Calculated properties

Ge5 Pb1 Si2 [P3m1]
functional: PET-OMat-S (machine-learned potential)
V/N: 25 A^3/atom

Al4SiC4 [P63mc], +1.5% uniaxial strain along [11-20]
functional: GGA-PBEsol
V/N: 11 A^3/atom
experiment: unstrained Al4SiC4 (P63mc): volume = 11.20 Å³/atom (298 K, diffraction)